Simulation summary

Experimentally, unstrained BeO (wurtzite, P63mc) has a band gap of 10.6 eV. DD-RSH-CAM predicts that wurtzite beryllium monoxide (space group P63mc) (applied [11-20]–[0001] shear of +5.4%) has a calculated minimum vertical band gap of 11.53 eV.
M06 predicts that K2PtS2 (space group Immm) has a calculated minimum vertical band gap of 4.122 eV.
PBEsol predicts that InAl5AsSb5 (space group P3m1) (biaxially strained by +3% in the (11-20) plane) (remark: doubtful: the gap is so narrow that the bands may be crossed or inverted) has a calculated minimum vertical band gap of 0.120 eV.
HSEsol predicts that ordered Mg0.75Zn0.25Se0.25Te0.75 (space group R3m) has a calculated minimum vertical band gap of 2.263 eV.
HSEsol gives Sr3Ag2Cd2P4 (space group P-3m1) a calculated minimum vertical band gap of 0.673 eV.
In the lab, unstrained SnS2 (P-3m1) shows a smallest direct gap of 2.88 eV (optical measurement). r2SCAN+D3(BJ) gives 2H-stannic sulfide (applied [11-20]–[1-100] shear of +4.5%) a calculated minimum vertical band gap of 2.203 eV.
HISS gives K2Li2SnTe4 (space group Fmm2) (+1.2% biaxial strain in the (001) plane) a calculated minimum vertical band gap of 2.269 eV.
rSCAN gives RbAlSi (space group P63/mmc) a calculated minimum vertical band gap of 0.791 eV.
HISS+SOC predicts that BaPb2N2 (space group P-3m1) (on the lattice of BaCd2N2) has a calculated minimum vertical band gap of 0.851 eV.
DD-r2SCANH predicts that CaZnPH (space group R-3m) has a calculated minimum vertical band gap of 3.090 eV.
MGGAC gives Be3Zn3S5Se (space group P3m1) (biaxially strained by -1% in the (0001) plane) a calculated minimum vertical band gap of 3.389 eV.
HSE03 gives lakargiite (calcium zirconium trioxide) a calculated minimum vertical band gap of 5.383 eV.
HISS gives Sn6SSeTe4 (space group P3m1) a calculated minimum vertical band gap of 0.474 eV.
OFR2 predicts that ordered Sc1.5Ga0.5YN3 (space group P3m1) (using the Sc3In2GaN6 cell parameters) has a calculated minimum vertical band gap of 2.437 eV.
DD-RSH-CAM gives YAlN2 (space group P3m1) a calculated minimum vertical band gap of 3.870 eV.
HSE06 predicts that ordered Ga0.5Al0.5N (space group R3m) (at 2 gigapascals) has a calculated minimum vertical band gap of 4.154 eV.